First-principles data

r2SCAN, with a core hole run on R-Nb2O5 finished: mean O 1s core-level binding energy from core-hole calculations = 528.13 eV, span of 1s XPS binding energies over all oxygen sites = 0.63 eV
r2SCAN run on orthorhombic CaMgO2 (space group No. 59) finished: cell volume per atom = 11.6 Å³/atom
r2SCAN+rVV10 run on Cs2HgTe (space group Fm-3m) finished: cell volume per atom = 43.4 Å³/atom
r2SCANh run on zinc-blende CdS (space group No. 216) finished: E_f = -0.84 eV atom⁻¹; vs experiment: formation enthalpy = -148 kJ/mol (give or take 0.022, at 298 K, by oxide melt solution calorimetry)